DFT results

BaSr2Zn4 [Immm], (100) surface, 4.4 Å film / HSE06 / density of states within about 0.2 eV of the Fermi energy: 0.843 states/eV per atom
MgZnO2 [Pmma], Ga substituting for Zn (site 1 of 2), 1 in 8 / r2SCAN / ΔE_sub: 1.79 eV
S2Se2V5 [C2/m, monoclinic] / r2SCAN+D3(BJ) / density of states within about 0.2 eV of the Fermi energy: 0.645 states/eV per atom
Bi3InS6 [P21/m, monoclinic], (010) surface, film thickness 4.0 Å / LDA / computed min. direct gap: 1.301 eV
In2STe [R3m, rhombohedral] / rVV10 / E_f: -0.41 eV per atom
In3Ga3SeTe5 [Cm] / PET-OMAD-S+D3(BJ) (machine-learned potential) / G_H: 14.80 GPa / Hill-averaged Young's modulus: 37.76 GPa / ν_VRH: 0.276
anti-rutile NTi2, (101) surface, film thickness 7.7 Å / r2SCAN / density of states within about 0.2 eV of the Fermi energy: 1.028 states/eV per atom
Au2PtY [I4/mmm, tetragonal], (100) surface, film thickness 8.1 Å / PBEsol / work function φ: 4.32 eV
La5P4Sb [C2/m], neutral P vacancy (site 1 of 2), 30-atom cell, from the pure elements / PBEsol / E_f: 2.91 eV
CoGeZr2 [P21/m, monoclinic] / TM / density of states within about 0.2 eV of the Fermi energy: 0.984 states/eV per atom
CuGdO2, thin (11-20)-oriented layer, thickness t ≈ 7 Å (ordered-cell indices), La substitution at the outermost Gd sites / r2SCAN / magnetic moment per atom: 0.88 μB/atom
Ge4Se2SnTe3 [R3m, rhombohedral], (11-20) surface, film thickness 8.3 Å / HSE06 / ionization potential (IP): 4.89 eV
Br3CsMn [P63/mmc, hexagonal] / LDA (remark: not the ground state; doubtful: it includes the strain energy of another functional's geometry) / E_f: -1.33 eV per atom
MnPt2Ta [P4/mmm, tetragonal], neutral antisite manganese on the tantalum sublattice (Mn_Ta), 32-atom simulation cell, with respect to the elemental phases / SevenNet-0 (machine-learned potential) (remark: doubtful: it relaxed to a cell whose proportions differ from the given one's by over 8%) / E_f: 0.32 eV
Co6NiTi5 [Immm, orthorhombic], (001) surface, film thickness 17.8 Å / PET-OMat-S (machine-learned potential) / surface formation energy: 2.08 J/m^2
AuCu9Pt2 [P4/mmm, tetragonal], neutral platinum vacancy defect (Vac_Pt), 48-atom supercell / HSE06 / density of states within about 0.4 eV of the Fermi energy: 0.209 states/eV per atom
Ge4InLa2Pt3 [P-4m2, tetragonal], neutral germanium vacancy defect (Vac_Ge) (site 1 of 3), 30-atom supercell / PBEsol / density of states within about 0.4 eV of the Fermi energy: 0.385 states/eV per atom
MgTe4Zn3 [Amm2, orthorhombic], cadmium-on-zinc substitution (Cd_Zn) (site 1 of 2), 8.33% Cd substitution / PBEsol / computed maximum gap around the Fermi energy: 1.189 eV / computed energy gap between occupied and unoccupied states: 1.189 eV [experiment: undoped MgTe4Zn3 (alloy, F-43m): band gap = 2.4 eV (UV-vis-NIR transmittance)]
FeRhTaZn [F-43m, cubic], tin-on-tantalum substitution (Sn_Ta), 1 out of 8 / PBEsol / density of states within about 0.4 eV of the Fermi energy: 0.414 states/eV per atom
Ir5Co3 [Cmmm], neutral Co-on-Ir antisite (site 1 of 3), 32-atom cell / PBEsol+DMFT / maximum dynamically screened moment of a d shell in the paramagnetic state: 0.764 Bohr magnetons / maximum equal-time d-shell moment: 1.633 Bohr magnetons
CdHgTe2 [P3121, trigonal], neutral copper interstitial defect (Cu_i), 36-atom supercell / r2SCAN / maximum host-atom displacement: 0.430 Å
Ir2PdSi2 [P4/mbm, tetragonal], (100) surface, film thickness 17.5 Å / r2SCAN / work function φ: 5.05 eV
HfSe [P63/mmc, hexagonal] / HSE06 / density of states within about 0.4 eV of the Fermi energy: 0.277 states/eV per atom
HfIn5Zn2Zr3 [Pm, monoclinic] / r2SCAN / E_f: -0.36 eV per atom